| Crystal | Symmetry | System | Functional | Volume [Å³/atom] | experiment |
|---|---|---|---|---|---|
| BaPt3Cu2 | P6/mmm | +2.4% uniaxial strain along [0001] | r2SCAN+SOC | 18.2 | - |
| ordered LaGe0.25Si0.75 | Pmm2, #25 | - | GGA-PBEsol | 25.1 | - |
| AuCl3 | P21/c, #14 | biaxial ε_∥ = +2.25%, (001) plane | r2SCAN+rVV10 | 26.0 | unstrained AuCl3 (P21/c): volume 26.81 Å³/atom (diffraction) |
| Ca2In | Pnma, #62 | - | GGA-PBEsol | 30.8 | volume 32.53 Å³/atom (diffraction) |